{"formula": "Sn1 Ta3", "sg": "Pm-3n", "xc": "DFT (r2SCAN)", "unscreened Drude plasma frequency ħω_p [eV]": 3.89, "first (lowest) plasmon energy [eV]": 19.63, "total solar absorptance of an opaque surface [%]": 44, "visible transmittance T_vis at a film thickness of 10 nm [%]": 18, "interband ε_2 averaged over 800–2500 nm": 32}
{"formula": "Au1 P2 Pd5", "sg": "Immm", "xc": "DFT (r2SCAN)", "unscreened Drude plasma frequency ħω_p [eV]": 4.09, "lowest principal unscreened plasma frequency [eV]": 3.95, "first (lowest) plasmon energy [eV]": 16.34, "localised surface plasmon Q factor (−ε_1/ε_2) for 633 nm light": 0.55, "total solar absorptance of an opaque surface [%]": 39, "visible transmittance T_vis at a film thickness of 10 nm [%]": 34}
{"formula": "Ga3 Ru1 Y3", "sg": "C2/m", "xc": "DFT (r2SCAN)", "unscreened Drude plasma frequency ħω_p [eV]": 2.27, "lowest principal unscreened plasma frequency [eV]": 1.50, "first (lowest) plasmon energy [eV]": 14.07, "total solar absorptance of an opaque surface [%]": 47, "visible transmittance T_vis at a film thickness of 10 nm [%]": 31, "spectral width of the hyperbolic regime [eV]": 0.00}
{"formula": "Ag1 C1 Fe1 La2", "sg": "P4/mmm", "xc": "DFT (r2SCAN)", "unscreened Drude plasma frequency ħω_p [eV]": 2.43, "lowest principal unscreened plasma frequency [eV]": 2.37, "first (lowest) plasmon energy [eV]": 11.15, "total solar absorptance of an opaque surface [%]": 48, "visible transmittance T_vis at a film thickness of 10 nm [%]": 28, "spectral width of the hyperbolic regime [eV]": 0.00}
{"formula": "Zr4MoPd3", "sg": "P4/mmm", "xc": "DFT (r2SCAN)", "unscreened Drude plasma frequency ħω_p [eV]": 4.56, "lowest principal unscreened plasma frequency [eV]": 4.06, "first (lowest) plasmon energy [eV]": 11.55, "localised surface plasmon Q factor (−ε_1/ε_2) for 633 nm light": 0.54, "total solar absorptance of an opaque surface [%]": 37, "visible transmittance T_vis at a film thickness of 10 nm [%]": 32}
{"formula": "Co2 Ti3 V1", "sg": "P4/mmm", "xc": "DFT (r2SCAN)", "unscreened Drude plasma frequency ħω_p [eV]": 3.56, "lowest principal unscreened plasma frequency [eV]": 3.24, "first (lowest) plasmon energy [eV]": 15.54, "total solar absorptance of an opaque surface [%]": 44, "visible transmittance T_vis at a film thickness of 10 nm [%]": 19, "spectral width of the hyperbolic regime [eV]": 0.00}
{"formula": "Nb2 Ru1 Ta2", "sg": "I4/mmm", "xc": "DFT (r2SCAN)", "unscreened Drude plasma frequency ħω_p [eV]": 5.65, "lowest principal unscreened plasma frequency [eV]": 3.94, "first (lowest) plasmon energy [eV]": 22.35, "localised surface plasmon Q factor (−ε_1/ε_2) for 633 nm light": 0.23, "total solar absorptance of an opaque surface [%]": 34, "visible transmittance T_vis at a film thickness of 10 nm [%]": 16}
{"formula": "CsCl-type TiOs", "xc": "DFT (r2SCAN)", "unscreened Drude plasma frequency ħω_p [eV]": 4.21, "first (lowest) plasmon energy [eV]": 12.32, "total solar absorptance of an opaque surface [%]": 46, "visible transmittance T_vis at a film thickness of 10 nm [%]": 8, "interband ε_2 averaged over 800–2500 nm": 5.7}
{"formula": "Ni1 Sc3", "sg": "Immm", "xc": "DFT (r2SCAN)", "unscreened Drude plasma frequency ħω_p [eV]": 4.05, "lowest principal unscreened plasma frequency [eV]": 3.78, "first (lowest) plasmon energy [eV]": 13.33, "localised surface plasmon Q factor (−ε_1/ε_2) for 633 nm light": 0.08, "total solar absorptance of an opaque surface [%]": 45, "visible transmittance T_vis at a film thickness of 10 nm [%]": 33}
{"formula": "Cu2 Ga1 Pt1", "sg": "F-43m", "xc": "DFT (r2SCAN)", "unscreened Drude plasma frequency ħω_p [eV]": 8.33, "first (lowest) plasmon energy [eV]": 14.36, "localised surface plasmon Q factor (−ε_1/ε_2) for 633 nm light": 1.2, "total solar absorptance of an opaque surface [%]": 24, "visible transmittance T_vis at a film thickness of 10 nm [%]": 44, "interband ε_2 averaged over 800–2500 nm": 15}
{"formula": "IrCuZn", "sg": "C2/m", "xc": "DFT (r2SCAN)", "unscreened Drude plasma frequency ħω_p [eV]": 4.04, "lowest principal unscreened plasma frequency [eV]": 3.48, "first (lowest) plasmon energy [eV]": 16.06, "total solar absorptance of an opaque surface [%]": 38, "visible transmittance T_vis at a film thickness of 10 nm [%]": 20, "spectral width of the hyperbolic regime [eV]": 0.00}
{"formula": "Cu2 Ga2 Ni5", "sg": "C2/m", "xc": "DFT (r2SCAN)", "unscreened Drude plasma frequency ħω_p [eV]": 4.50, "lowest principal unscreened plasma frequency [eV]": 3.81, "first (lowest) plasmon energy [eV]": 16.71, "localised surface plasmon Q factor (−ε_1/ε_2) for 633 nm light": 0.52, "total solar absorptance of an opaque surface [%]": 34, "visible transmittance T_vis at a film thickness of 10 nm [%]": 29}
{"formula": "V", "sg": "Pm-3n", "xc": "DFT (r2SCAN)", "unscreened Drude plasma frequency ħω_p [eV]": 2.42, "first (lowest) plasmon energy [eV]": 11.04, "localised surface plasmon Q factor (−ε_1/ε_2) for 633 nm light": 0.09, "total solar absorptance of an opaque surface [%]": 35, "visible transmittance T_vis at a film thickness of 10 nm [%]": 16, "interband ε_2 averaged over 800–2500 nm": 71, "lab value": "V (Im-3m): plasma energy = 4.92 eV (from infrared Drude fit, optical)"}
{"formula": "Al1 In1 Ti1 Zr1", "sg": "P4mm", "xc": "DFT (r2SCAN)", "unscreened Drude plasma frequency ħω_p [eV]": 3.68, "lowest principal unscreened plasma frequency [eV]": 2.27, "first (lowest) plasmon energy [eV]": 14.90, "total solar absorptance of an opaque surface [%]": 45, "visible transmittance T_vis at a film thickness of 10 nm [%]": 28, "spectral width of the hyperbolic regime [eV]": 0.01}
{"formula": "Ir1 Ti4 W1", "sg": "P-3m1", "xc": "DFT (r2SCAN)", "unscreened Drude plasma frequency ħω_p [eV]": 3.52, "lowest principal unscreened plasma frequency [eV]": 3.39, "first (lowest) plasmon energy [eV]": 13.66, "localised surface plasmon Q factor (−ε_1/ε_2) for 633 nm light": 0.00, "total solar absorptance of an opaque surface [%]": 40, "visible transmittance T_vis at a film thickness of 10 nm [%]": 17}
{"formula": "Ga7 In1 Sn2", "sg": "Cmmm", "xc": "DFT (r2SCAN)", "unscreened Drude plasma frequency ħω_p [eV]": 6.94, "lowest principal unscreened plasma frequency [eV]": 6.67, "first (lowest) plasmon energy [eV]": 13.14, "localised surface plasmon Q factor (−ε_1/ε_2) for 633 nm light": 1.4, "total solar absorptance of an opaque surface [%]": 17, "visible transmittance T_vis at a film thickness of 10 nm [%]": 12}
{"formula": "Ga6 Ni5", "sg": "Immm", "xc": "DFT (r2SCAN)", "unscreened Drude plasma frequency ħω_p [eV]": 4.87, "lowest principal unscreened plasma frequency [eV]": 4.14, "first (lowest) plasmon energy [eV]": 15.70, "localised surface plasmon Q factor (−ε_1/ε_2) for 633 nm light": 0.04, "total solar absorptance of an opaque surface [%]": 39, "visible transmittance T_vis at a film thickness of 10 nm [%]": 32}
{"formula": "Ga4 La1 Pt6", "sg": "P-6m2", "xc": "DFT (r2SCAN)", "unscreened Drude plasma frequency ħω_p [eV]": 3.91, "lowest principal unscreened plasma frequency [eV]": 3.78, "first (lowest) plasmon energy [eV]": 12.47, "localised surface plasmon Q factor (−ε_1/ε_2) for 633 nm light": 0.04, "total solar absorptance of an opaque surface [%]": 43, "visible transmittance T_vis at a film thickness of 10 nm [%]": 24}
{"formula": "Hf1 Si2", "sg": "P6222", "xc": "DFT (r2SCAN)", "unscreened Drude plasma frequency ħω_p [eV]": 5.35, "lowest principal unscreened plasma frequency [eV]": 4.78, "first (lowest) plasmon energy [eV]": 19.21, "total solar absorptance of an opaque surface [%]": 43, "visible transmittance T_vis at a film thickness of 10 nm [%]": 19, "spectral width of the hyperbolic regime [eV]": 0.00, "lab value": "Hf1 Si2 (Cmcm): plasma energy = 1.5 eV (Drude parameters from optical data collated by Nava et al.)"}
{"formula": "Pd4 Sn3 Sr2 Y1", "sg": "P-4m2", "xc": "DFT (r2SCAN)", "unscreened Drude plasma frequency ħω_p [eV]": 3.37, "lowest principal unscreened plasma frequency [eV]": 2.08, "first (lowest) plasmon energy [eV]": 12.01, "localised surface plasmon Q factor (−ε_1/ε_2) for 633 nm light": 0.56, "total solar absorptance of an opaque surface [%]": 42, "visible transmittance T_vis at a film thickness of 10 nm [%]": 45}
{"formula": "Au1 Ir1 Zr2", "sg": "P4/mmm", "xc": "DFT (r2SCAN)", "unscreened Drude plasma frequency ħω_p [eV]": 5.17, "lowest principal unscreened plasma frequency [eV]": 3.20, "first (lowest) plasmon energy [eV]": 12.92, "localised surface plasmon Q factor (−ε_1/ε_2) for 633 nm light": 0.56, "total solar absorptance of an opaque surface [%]": 35, "visible transmittance T_vis at a film thickness of 10 nm [%]": 33}
{"formula": "Au1 In3 Mg12", "sg": "P4/mmm", "xc": "DFT (r2SCAN)", "unscreened Drude plasma frequency ħω_p [eV]": 6.64, "lowest principal unscreened plasma frequency [eV]": 5.82, "first (lowest) plasmon energy [eV]": 11.30, "localised surface plasmon Q factor (−ε_1/ε_2) for 633 nm light": 2.0, "total solar absorptance of an opaque surface [%]": 16, "visible transmittance T_vis at a film thickness of 10 nm [%]": 22}
{"formula": "Am2Bi", "sg": "I4/mmm", "xc": "r2SCAN+rVV10", "unscreened Drude plasma frequency ħω_p [eV]": 2.24, "lowest principal unscreened plasma frequency [eV]": 1.14, "first (lowest) plasmon energy [eV]": 10.92, "total solar absorptance of an opaque surface [%]": 58, "visible transmittance T_vis at a film thickness of 10 nm [%]": 41, "spectral width of the hyperbolic regime [eV]": 0.00}
{"formula": "P1 Te1 Zr2", "sg": "R3m", "xc": "DFT (r2SCAN)", "unscreened Drude plasma frequency ħω_p [eV]": 4.50, "first (lowest) plasmon energy [eV]": 18.42, "total solar absorptance of an opaque surface [%]": 50, "visible transmittance T_vis at a film thickness of 10 nm [%]": 38, "spectral width of the hyperbolic regime [eV]": 0.00, "interband ε_2 averaged over 800–2500 nm": 23}